compound  space group  case  measured  functional  remark  volume [Å³ per atom]
CsRbCa2Y2Te6  Amm2, orthorhombic  1 + 1 superlattice  -  MACE-MPA-0 (machine-learned potential)  -  40.7
HfZrTi2Nb2N6  P3m1, trigonal  2 + 2 superlattice  -  PET-OMAD-S (machine-learned potential)  -  10.5
Zn4TeSeS2  Cm  1 + 1 superlattice  -  Stillinger-Weber (force field)  -  22.9
CaZrIr4  F-43m, cubic  1 + 1 superlattice  -  PET-OMAD-S (machine-learned potential)  -  16.9
NiPtFe2  P4/mmm  3 + 3 superlattice  -  SevenNet-0 (machine-learned potential)  -  12.6
face-centered cubic Co  -  -  volume 11.13 Å³/atom (diffraction)  PET-OMat-S (machine-learned potential)  -  10.9
KNaTaNbO6  R3, rhombohedral  2 + 2 superlattice  -  SevenNet-l3i5 (machine-learned potential)  -  13.1
fluorite-type CoSi2  Fm-3m  -  volume 12.87 Å³/atom (diffraction)  GFN1-xTB (tight binding)  -  13.7
CoNiPtCu3  P3m1, trigonal  2 + 2 superlattice  -  MACE-MPA-0 (machine-learned potential)  -  12.5
ordered W0.75Mo0.25  P2/m, monoclinic  -  -  PW91  -  16.1
SiGeO4  P-421m  2 + 2 superlattice  -  PET-OMAD-S (machine-learned potential)  -  8.6
DyLuPt2Bi2  P-4m2  1 + 1 superlattice  -  SevenNet-l3i5 (machine-learned potential)  -  25.2
MnCoRu2O6  R3, rhombohedral  1 + 1 superlattice  -  DFT (PBE)  not the ground state; doubtful  10.2
4H-ZnS  P63mc, hexagonal  -  volume 19.81 Å³/atom (4-layer polytype, diffraction)  PET-OMat-S (machine-learned potential)  -  20.2
Nb2TiMoN4  P-3m1, trigonal  1 + 1 superlattice  -  DFT (PBEsol)  -  10.2
CoNiAl2  P4/mmm, tetragonal  -  -  PET-OMat-S (machine-learned potential)  -  11.8